Compound, Space group, Case, Functional, Result, lab value
HfTiNi2Ge4, P4mm, -, DFT-r2SCAN, abs(CQ) for Ti 9.47 MHz; highest-frequency Ti NQR line 2.03 MHz; principal component of the electric field gradient at the nickel site 0.80 ×10²¹ V/m²; EFG asymmetry parameter η at the Ni site 0.40; abs(CQ) for Ni 3.13 MHz; highest-frequency Ni NQR line 1.61 MHz, -
monoclinic RbCr3O5, C2/m, -, r²SCAN+U, average QTAIM atomic volume of Rb 21.2 Å^3; average QTAIM atomic volume of Cr 7.8 Å^3; average QTAIM atomic volume of O 12.1 Å^3, -
triclinic TlSr2OsO6, P1, -, DFT-r2SCAN, calculated bandgap 0.16 eV, -
monoclinic HgV4Cl8, C2/m, -, r²SCAN+U, valence-band separation Ev1 − Ev2 within the VBM spin channel 0.30 eV, -
Ac2CoMnO6, Fm-3m, -, DFT-HSE06, calculated bandgap 2.05 eV, -
rhombohedral AcI2F, R3m, -, r²SCAN+rVV10, calculated bandgap 3.76 eV, -
C11H8IN3O2, P-1, -, r²SCAN+rVV10, carbon 2p occupation number per atom 2.6; normalized first moment of the occupied C 2p projected density of states about the VBM -4.83 eV; hydrogen 1s occupation number per atom 0.6; normalized first moment of the occupied H 1s projected density of states about the VBM -6.51 eV; oxygen 2p occupation number per atom 4.6; normalized first moment of the occupied O 2p projected density of states about the VBM -3.93 eV, -
La2Ag2Zn15, R-3m, -, DFT-r2SCAN, zinc 3d occupation number per atom 10; occupied Zn 3d band center relative to the Fermi level -7.58 eV, -
CoInZrS3, Cmcm, -, DFT-r2SCAN, conduction-band effective mass 0.88 m_0, -
GdAg2, I4/mmm, -, DFT-r2SCAN, volume 21.8 Å3/atom, volume 21.84 Å³/atom (diffraction)
monoclinic Sr2InSbO6, C2/m, -, DFT-r2SCAN, antimony 5p occupation number per atom 1.1; normalized first moment of the occupied Sb 5p projected density of states about the VBM -4.17 eV; oxygen 2p occupation number per atom 5.1; normalized first moment of the occupied O 2p projected density of states about the VBM -1.68 eV, -
monoclinic SrPmAgTe3, P21/m, -, r²SCAN+rVV10, electron m* (∥ b) 0.25 m_0; me* (3° from [100]) 0.33 m_0; conduction-band effective mass at 3° from the normal to the (001) plane 3.9 m_0, -
orthorhombic TiTa2B4, Immm, -, DFT-r2SCAN, incompressibility 286 GPa, -
monoclinic TaVCo2Sn2, Pm, -, r²SCAN shifted to the HSE06 gap, "refractive index n (λ → ∞) 4.63; high-frequency dielectric constant ε∞ 21.4; refractive index at 589 nm 7.10; double refraction at long wavelengths 0.024; optical anisotropy Δn (589 nm) 0.359; E_onset (direct absorption, α = 1/μm) 1.62 eV", -
hexagonal La7Pt5In6Ge3, P-6, -, DFT-r2SCAN, Ge 4p partial density of states at the Fermi level per eV per Ge atom 0.19, -
epsilon-NbN, P63/mmc, -, DFT-r2SCAN, interband imaginary permittivity ε″ at 0.5 eV 2.7; interband imaginary permittivity ε″ at 0.75 eV 2.7; interband imaginary permittivity ε″ at 1 eV 4.3; interband imaginary permittivity ε″ at 1.25 eV 7.0; interband imaginary permittivity ε″ at 1.5 eV 7.5; interband imaginary permittivity ε″ at 2 eV 17, -
rhombohedral Cr2(CN2)3, R-3c, -, DFT-r2SCAN, magnetic moment per atom 0.55 μ_B/atom, -
hexagonal Y3Mg3PtCuGa, P-6, -, DFT-r2SCAN, average Bader charge of Y 1.57 e; average Bader charge of Mg 1.32 e; average Bader charge of Pt -3.11 e; average Bader charge of Cu -3.09 e; average Bader charge of Ga -2.47 e, -
monoclinic PtRuO4, P21/c, -, DFT-r2SCAN, nearest-neighbour bond length d(Ru–O) 1.96 Å; nearest-neighbour bond length d(Pt–O) 1.98 Å, -
monoclinic Sn2SF2, C2/m, -, r²SCAN+rVV10, electron m* (∥ b) 0.37 m_0; me* at 5° from the (100) plane normal 0.50 m_0; me* (5° from [001]) 1.2 m_0, -
NaNpO(PO4), C2/c, -, r²SCAN+U, nearest-neighbour bond length d(P–O) 1.54 Å; nearest-neighbour bond length d(Np–O) 2.11 Å; nearest-neighbour bond length d(Na–O) 2.25 Å, -
monoclinic Cs3KTc2O8, C2/m, -, DFT-r2SCAN, conduction-band effective mass 4.10 m_0, -
trigonal LiTlRuCl6, P312, ruthenium-99 Mössbauer spectra, r²SCAN+rVV10, "δIS (Ru, rel. to Ru metal) -0.42 mm/s; Ru quadrupole coupling constant -1.57 mm/s; principal component of the electric field gradient at the ruthenium site -20.2 ×10²¹ V/m²; EFG asymmetry parameter η at the Ru site 0.00", -
tetragonal HfMoSn4, I4/mcm, -, DFT-r2SCAN, electronic DOS at the Fermi energy 0.17 per eV per atom, -
Ba2Bi2Si4O13, C2/c, -, DFT-r2SCAN, principal component of the electric field gradient at the barium site -12.3 ×10²¹ V/m²; EFG asymmetry parameter η at the Ba site 0.78; abs(CQ) for Ba 70.4 MHz; highest-frequency Ba NQR line 38.6 MHz; principal component of the electric field gradient at the bismuth site -25.4 ×10²¹ V/m²; EFG asymmetry parameter η at the Bi site 0.44, -
monoclinic Ag2In4Ga, C2/m, -, DFT-r2SCAN, "unscreened free-carrier plasma energy ħω_p 6.40 eV; minimum principal-axis bare plasma energy ħω_p,min 5.69 eV; ħω of the lowest plasmon 10.85 eV; −ε′/ε″ (633 nm) 1.3; fraction of incident sunlight absorbed by an opaque specimen 19 %; daylight transmittance of a 10 nm film 17 %", -
tetragonal Sc2ZrCo, P4/mmm, -, DFT-r2SCAN, mean imaginary part of the interband dielectric function from 800 to 2500 nm 35, -
monoclinic RbPuV2O8, C2/m, -, DFT-r2SCAN, calculated bandgap 1.22 eV, -
Ba2BiFeSe5, Pnma, -, r²SCAN+rVV10, B/G 1.85; longitudinal sound velocity 3.12 km/s; transverse sound velocity 1.75 km/s; average speed of sound 1.95 km/s; T_Debye 187 K; lower limit of lattice thermal conductivity 0.39 W/(m K), -
monoclinic Na2LiNp3Se6, C2/m, -, r²SCAN+rVV10, magnetisation μ0M 0.45 T, -
monoclinic KCuPaSe4, P21/m, -, r²SCAN+rVV10, volume 24.9 Å3/atom, -
Rb3PbCu2F9, P-3m1, -, DFT-r2SCAN, calculated band gap in the semiconducting spin channel 4.38 eV, -